Calculated properties

Within r²SCAN, the AlCa$_2$PN$_4$ (101) surface (space group P2$_1$/m) is found to have a surface energy of 1.32 J/m².

Within r²SCAN, Rh$_3$Ca$_2$Si (space group R$\bar{3}$m) is found to have an average interband ε$_2$ from 800 to 2500 nm of 32.4, a ⟨σ$_{abs}$⟩/V over the 700–1350 nm band for a small sphere in H₂O of 5.3 μm² per μm³ and a ⟨σ$_{abs}$⟩/V over the 400–700 nm band for a small sphere in H₂O of 18.3 μm² per μm³.

Within r²SCAN, Sc$_2$HCl$_2$ (space group C2/m) is found to have a formation energy of -1.61 eV per atom.

Within r²SCAN+U, NaCo2(SeO4)2(OH)·H2O (space group #8) is found to have a formation energy of -1.20 eV per atom.

Within Boltzmann equation in the hybrid HSE06, HfCa$_2$O$_4$ (space group Pbca) (temperature: 300) is found to have an average lattice thermal conductivity at 300 K (HSE06) of 5.3 W/(m·K), a min. principal κ$_L$ (300 K, BTE, HSE06) of 4.89 W/(m·K), a max/min LTC anisotropy at 300 K (DFT-HSE06 + BTE) of 1.22, an average frequency-normalised phonon broadening at 300 K at the HSE06 level of 2.1 % and an off-diagonal fraction κ$_{OD}$/κ$_L$ at 300 K from phonon Boltzmann transport at the HSE06 level of 10.76 %.

Within linear response in r²SCAN, TiCu5 (space group P-62m) (spin-orbit: if heavy) is found to have an electron-phonon coupling strength of 0.39.

Experimentally, BiPO4 (P21/m) has a volume of 13.44 Å³/atom (diffraction). low-temperature monoclinic BiPO$_4$ was studied in r²SCAN, where its mean atomic volume equals 12.4 Å^3/atom.

Within r²SCAN+rVV10, the Bi$_2$SrO$_6$ (2$\bar{1}$$\bar{1}$2) surface (space group P$\bar{3}$1m) is found to have a surface energy of 0.98 J/m².

Within r²SCAN+U, W$_2$Gd$_2$O$_9$ (space group P2$_1$/c) is found to have a bulk elastic modulus of 133 GPa.

CrCoO$_4$ (space group Cmcm) was studied in HSE06 (remark: with a line 68% as strong at 844 cm⁻¹), where its HSE06 Raman shift of the most intense line equals 1000 cm-1.

Within HSE06, Tb(SH)S (space group P21/m) (remark: 4f levels left out) is found to have a calculated band-gap energy of 2.97 eV.

CeLi$_8$O$_6$ (space group R$\bar{3}$) was studied in HSE06, where its calculated band-gap energy equals 4.71 eV.

Within r²SCAN, Al$_3$Ho$_2$Si$_2$ (space group C2/m) (remark: 4f moments left out) is found to have a net magnetization of 0.00 Bohr magnetons per atom.

Within r²SCAN, In$_4$MgSc$_3$ (space group I4/mmm) is found to have a theoretical density of 5.80 g/cm^3, an energy above the convex hull of competing phases of 23 meV/atom, an E$_{coh}$ of 3.40 eV per atom and a DOS at E$_F$ of 0.47 per eV per atom.

Measurements on NbN (fcc, Fm-3m) find a resistivity of 78 μΩ cm. Within PBEsol, WC-type NbN is found to have an intrinsic resistivity at 300 K of 30.4 μΩ-cm.

Within r²SCAN, Ti5Ni3 (space group P4/mmm) is found to have a formation energy of -0.29 eV per atom.

Zr$_6$CO$_2$ (space group P$\bar{3}$1m) was studied in r²SCAN, where its mean atomic volume equals 16.2 Å^3/atom.

the B1 MgS (100) surface was studied in r²SCAN, where its VBM depth below vacuum equals 5.72 eV.

pyrochlore Mn$_2$Tm$_2$O$_7$ was studied in r²SCAN, where its formation energy equals -3.01 eV per atom.

Within r²SCAN, Zr8Al (space group I4/mmm) is found to have a minimum over directions of the phonon-limited resistivity ρ at 300 K (r2SCAN, with SOC correction if any) of 93.63 μΩ-cm.

Within a fit to the RPA's screening (on r²SCAN's bands), beta-Sr2SiO4 (space group P21/c) is found to have a screening parameter of 1.42 Å⁻¹.

Within r²SCAN with spin-orbit coupling, Sb$_3$Te$_2$Se (space group P$\bar{3}$m1) is found to have a signed inversion gap at the r2SCAN level (positive if normal, negative if inverted) of -0.38 eV.

Within r²SCAN+rVV10, Ba3Si2As4 (space group C2/c) is found to have a lattice contribution to the thermal conductivity at 300 K, maximized over direction (Boltzmann equation, r2SCAN functional) of 1.70 W/(m·K).

When HfO2 (P21/c) is measured, the formation enthalpy is -1113 kJ/mol (monoclinic, 298 K). Within PBE0, m-HfO$_2$ is found to have a formation energy of -3.65 eV per atom.